DFT results

Cs3K3BiAs in P-6m2 by DFT-PBE => magnetic moment 0.00 μB/atom
Ca2Mn3O8 in R-3m by DFT (r2SCAN) => ΔEf -2.48 eV atom⁻¹
CsFe2O4H in Ama2 by DFT-PBE => calculated E_gap 1.45 eV
VCsI3 in P63/mmc by HSE06+D3 => mean atomic volume 36.7 Å3/atom [experiment: volume = 38.72 Å³/atom (diffraction)]